Calculated properties

Compound & Space group & System & experiment & Functional & Remark & Result \\
\hline
PAsO4 & Pnma & -2.4% biaxial strain in the (001) plane, other dimensions held & - & rev-vdW-DF2 & - & hole effective mass m$_{h}$* harmonically averaged over directions 2.758 m_0 \\
HfZrSi2O8 & C222 & - & HfZrSi2O8 (alloy, I41/amd): highest zone-centre phonon = 1014 cm⁻¹ (Raman spectroscopy) & DFT-PBE & without LO-TO splitting & maximum zone-center phonon frequency (no LO-TO splitting) 865 cm^-1 \\
rock-salt silver chloride & Fm$\bar{3}$m & at 1 GPa & - & DFT-PBEsol & - & hole effective mass m$_{h}$* harmonically averaged over directions 0.617 m_0 \\
WSSe & Cm & - & - & PBE+D3(BJ) & - & shortest S–neighbor distance in the first coordination shell 2.401 angstrom; distance from S to its farthest first-shell neighbor 2.420 angstrom \\
zirconium tin selenide ZrSnSe$_{4}$ & P$\bar{4}$m2 & - & - & DFT-PBE & - & wavenumber of the lowest-lying optical phonon at the Brillouin zone centre (negative if imaginary) 45.43 cm^-1 \\
niobium titanium molybdenum nitride NbTiMoN$_{3}$ & Amm2 & - & - & LAK & - & density of states N(E) averaged over approximately E$_{F}$ ± 0.2 eV 0.082 states/eV per atom \\
hafnium vanadium nickel silicide Hf$_{2}$VNiSi$_{4}$ & Pm & - & - & DFT (LDA) & doubtful: it includes the strain energy of another functional's geometry & formation enthalpy -0.47 eV/atom \\
BiSi$_{2}$NbO$_{8}$ & I$\bar{4}$m2 & - & - & DFT-PBEsol & - & atomic volume 11.8 Å³/atom \\
NaLiSb$_{2}$F$_{12}$ & R$\bar{3}$m & - & - & PET-MAD-S 1.6+D3(BJ) (machine-learned potential) & - & formation enthalpy -2.73 eV/atom \\
cubic CsO4Cl & F-43m & +1% uniaxial strain along [110] & unstrained CsO4Cl (F-43m): volume = 21.01 Å³/atom (diffraction) & MACE-MPA-0+D3(BJ) (machine-learned potential) & - & atomic volume 21.1 Å³/atom \\
lead tin titanium oxide Pb$_{2}$SnTiO$_{6}$ & P4mm & - & - & DFT (r2SCAN) & - & calculated E$_{g}$ 2.72 eV \\
Na2CO3 & C2/m & +2% biaxial strain in the (010) plane, other dimensions held & - & DFT (r2SCAN) & doubtful & hole effective mass m$_{h}$* harmonically averaged over directions 2.998 m_0 \\
TaNbCN & Pmm2 & -2% uniaxial strain along [010] & - & DFT-PBEsol & - & density of states N(E) averaged over approximately E$_{F}$ ± 0.2 eV 0.511 states/eV per atom \\
intermetallic W$_{3}$Mo & R$\bar{3}$m & +2% biaxial strain in the (0001) plane & - & MACE-MPA-0 (machine-learned potential) & - & strain-induced change in total energy 19.23 meV/atom; average in-plane stress (σ$_{xx}$ + σ$_{yy}$)/2 (tensile > 0) 9.342 GPa \\
Sn$_{2}$ZrPtS$_{4}$Se$_{4}$ & - & atomically thin sheet, +1.5% uniaxial strain in its plane, at right angles to a shortest lattice vector & - & DFT (r2SCAN) & - & ionization potential 6.25 eV \\
yttrium scandium iron oxide YScFe$_{2}$O$_{6}$ & P$\bar{3}$m1 & - & - & DFT-PBE & - & formation enthalpy -2.33 eV/atom \\
WReSe4 & - & sheet & - & DFT-PBE & - & density of states N(E) averaged over approximately E$_{F}$ ± 0.2 eV 0.417 states/eV per atom \\
Hg$_{2}$AsF & R3m & at 2 GPa & - & DFT-PBE & - & density of states N(E) averaged over approximately E$_{F}$ ± 0.2 eV 0.221 states/eV per atom \\
C49 TiSi2 & Cmcm & - & TiSi2 (Fddd): volume = 14.14 Å³/atom (diffraction) & PET-MAD-S 1.6 (machine-learned potential) & - & atomic volume 14.1 Å³/atom \\
Ge$_{3}$Si$_{5}$C$_{5}$Sn$_{3}$ & R3m & +1.5% biaxial strain in the (0001) plane & - & DFT-PBE & - & atomic volume 17.1 Å³/atom \\
LaTiO$_{2}$Se & P4/mmm & - & - & PW91 & - & density of states N(E) averaged over approximately E$_{F}$ ± 0.2 eV 0.398 states/eV per atom \\
intermetallic Co$_{4}$NiAl$_{5}$ & P4/m & -1.2% biaxial strain in the (001) plane & - & TPSS & - & net magnetization 0.14 μB/atom \\
intermetallic CuZr & R$\bar{3}$m & - & - & DFT (LDA) & doubtful: it includes the strain energy of another functional's geometry & relative energy vs. the Cm polymorph 339.6 meV/atom \\
RuW2NbO8 & Cmmm & at 9 GPa & - & DFT-PBE & - & calculated E$_{g}$ 0.00 eV \\